Ag₂GeTe₃ (space group Cmc2₁) by r2SCAN+rVV10 and r2SCAN (remark: signs depend on the cell's orientation) => e15 component of the piezoelectric stress tensor -0.01 C/m2, e24 component of the piezoelectric stress tensor 0.01 C/m2, e31 component of the piezoelectric stress tensor 0.01 C/m2, e32 component of the piezoelectric stress tensor -0.20 C/m2, e33 component of the piezoelectric stress tensor -0.16 C/m2
Fe₂Sr₃O₅Br₂ (space group I4/mmm) by r2SCAN+U+rVV10 => constant-volume specific heat capacity at 298 K 0.419 kJ/(kg K)
TmTlSe₂ (space group R3̄m), at 600 K by r2SCAN+rVV10 => intragrain lattice thermal conductivity along a for a grain size of 100 nm 0.72 W/mK, lattice contribution to the thermal conductivity along b within one grain of size 100 nm 0.72 W/mK, lattice thermal conductivity κL of an individual 100 nm crystallite along the c axis 0.48 W/mK
ScYLa₂S₆ (space group P2₁/c), at 300 K by DFT (r2SCAN) => phonon frequency below which 50% of the heat is carried for a grain size of 100 nm 51 cm-1, phonon frequency below which 90% of the heat is carried for a grain size of 100 nm 181 cm-1
calcium zirconium borate (space group R3̄), at 600 K by DFT (r2SCAN) => intragrain lattice thermal conductivity along a for a grain size of 100 nm 3.5 W/mK, lattice contribution to the thermal conductivity along b within one grain of size 100 nm 3.5 W/mK, lattice thermal conductivity κL of an individual 100 nm crystallite along the c axis 2.1 W/mK
CuLuSrS₃ (space group Cmcm) by DFT (r2SCAN) => atomic volume 21 Å³/atom [experiment: volume 21.15 Å³/atom (298 K, diffraction)]
CsTe₂O₆ (space group R3̄m) by DFT (r2SCAN) (remark: without LO-TO splitting) => highest optical phonon frequency at Γ 733 cm-1
BiFeSbO6 (space group P-3), at 600 K by r2SCAN+U => upper cut-off frequency enclosing 50% of the integrated spectral thermal conductivity κ(ω) 50 cm-1, upper cut-off frequency enclosing 90% of the integrated spectral thermal conductivity κ(ω) 195 cm-1
V₂CrAlO₆ (space group R3) by r2SCAN+U => mean force-constant self-term for Al 278 N/m, mean force-constant self-term for Cr 343 N/m, mean force-constant self-term for V 312 N/m, mean force-constant self-term for O 232 N/m
molybdic oxide (space group Pc) by DFT (r2SCAN) => powder SHG coefficient 37.2 pm/V, largest nonlinear optical coefficient d with fundamental and second harmonic polarised in the same direction 49.1 pm/V, Miller's delta 0.415 pm/V
Rh₈Sr₃B₆ (space group Fmmm) by DFT (r2SCAN) => highest phonon energy ħω_max 83 meV
TaMnO₄ (space group P1̄) by r2SCAN+U => atomic volume 11 Å³/atom